* Tl2AsF5 [I4mm]: DFT-LDA mh* (harmonic average over directions) 2.552 m₀
* ScInN2 [R-3m], at 15 GPa: DFT (PBEsol) (remark: without LO-TO splitting) highest-frequency Γ mode without LO–TO splitting 633 1/cm
* tetragonal YSc2GaC [#123]: r²SCAN+rVV10 density of states within about 0.2 eV of the Fermi energy 0.148 states/eV per atom
* cubic MoSnO4 [#198], -1.5% biaxial strain in the (001) plane: DFT (r2SCAN) strain energy Es 1.265 meV atom⁻¹, mean in-plane stress (negative in compression) -0.840 GPa
* cubic NbIrGe [#216], on the lattice of NbIrSn: rSCAN calculated smallest direct gap 1.451 eV
* tetragonal W2MoNi [#123]: PET-OMat-S (machine-learned potential) volume 15 A^3/atom
* monoclinic Sc4Se3Te3 [#8]: r²SCAN+D3(BJ) (remark: doubtful) electron effective mass m* 0.44 m₀
* trigonal InGa4AlSb6 [#156]: PET-MAD-S 1.6 (machine-learned potential) (remark: without LO-TO splitting) highest-frequency Γ mode without LO–TO splitting 320 1/cm
* HgZn3SeTe3 [R3m]: DFT (PBEsol) (remark: without LO-TO splitting) highest-frequency Γ mode without LO–TO splitting 216 1/cm
* orthorhombic CsAlSeS [#40]: hybrid DFT (HSE06) calculated band gap 3.9 eV
* ReB2-type RuB2 [P63/mmc]: OFR2 volume 9 A^3/atom; vs experiment: RuB2 (Pmmn): volume = 8.97 Å³/atom (diffraction)
* trigonal VTaCSe2 [#156]: BEEF-vdW density of states within about 0.2 eV of the Fermi energy 0.239 states/eV per atom